Simulation summary

Task: estimate the DFT (LDA) result for Br3ClCs2Ge (space group No. 71).
Answer: calculated band gap 1.32 eV

Q: What does HISS give for Ag3Sn5 (space group No. 8)?
A: The calculated band gap is 0.00 eV.

Q: What does HISS give for AlN2Nb3 (space group No. 194) ((0001) plane strained biaxially by -2%)?
A: The calculated band gap is 0.00 eV.

Q: What does SCAN give for AuPd2Sn2 (space group No. 51)?
A: The calculated band gap is 0.00 eV.

In experiments on unstrained CuGaO2 (R-3m), the band gap is 2.55 eV (powder, optical absorption).
Q: What does AM05 give for delafossite copper gallium oxide (space group No. 166) ([11-20] axis strained by +1.5%, remaining dimensions unchanged)?
A: The calculated band gap is 0.85 eV.

Task: estimate the HSE03 result for Au2FeIn (space group No. 47) ([100] axis strained by +3%, remaining dimensions unchanged).
Answer: calculated band gap 0.00 eV

Q: What does DFT-HSE06 give for Ag2MgZn6 (space group No. 12)?
A: The calculated band gap is 0.00 eV.

Q: What does PBEsol+SOC give for cadmium aluminate (space group No. 111)?
A: The calculated band gap is 2.33 eV.

Q: What does r2SCAN+D4 give for carbon diselenide (space group No. 167) (at p = 1 GPa)?
A: The calculated band gap is 2.30 eV.

Task: estimate the M08-HX result for Al5Ga3P6Sb2 (space group Cm).
Answer: calculated band gap 3.21 eV

Q: What does GAM give for gold(III) chloride (space group No. 14) (-1% uniaxial deformation along [100])?
A: The calculated band gap is 1.34 eV.

Task: estimate the GW (G0W0 from r2SCAN) result for AuInSnTe4 (space group No. 82).
Answer: calculated band gap 0.91 eV

Task: estimate the DFT-HSE06 result for Al3GaInSb5 (space group No. 8).
Answer: calculated band gap 1.36 eV

Task: estimate the DFT-HSE06 result for NY5 (space group No. 166).
Answer: calculated band gap 0.00 eV

Task: estimate the HISS result for AuK3O2Rb2Te (space group No. 115).
Answer: calculated band gap 2.84 eV

Task: estimate the vdW-DF-C09 result for Pd4RhSc5 (space group No. 123).
Answer: calculated band gap 0.00 eV

Q: What does GW (G0W0 from r2SCAN) give for S5SeSn3 (space group No. 146)?
A: The calculated band gap is 2.29 eV.

Task: estimate the DFT-HSE06 result for AlBGa4P6 (space group No. 156).
Answer: calculated band gap 1.50 eV

Q: What does HSE06+D3(BJ) give for S8Sn2TaZr (space group No. 10) ((100) plane strained biaxially by +1.2%)?
A: The calculated band gap is 0.00 eV.

Q: What does DFT-HSE06 give for CdPd3 (space group No. 194)?
A: The calculated band gap is 0.00 eV.

Experimentally, HfSSi (P4/nmm) has a band gap of 0 eV (PbFCl-type tetragonal, metallic, no gap).
Q: What does DFT-HSE06 give for HfSSi (space group No. 129)?
A: The calculated band gap is 0.00 eV.

Task: estimate the DD-RSH-CAM result for CsCu2I4Tl (space group No. 23).
Answer: calculated band gap 4.84 eV

Q: What does DFT (LDA) give for La2TiZnAs2O2 (space group P-4m2) (+0.75% uniaxial strain along [100])?
A: The calculated band gap is 0.00 eV.

Q: What does DFT-HSE06 give for Ti2Cr2C3 (space group R-3m)?
A: The calculated band gap is 0.00 eV.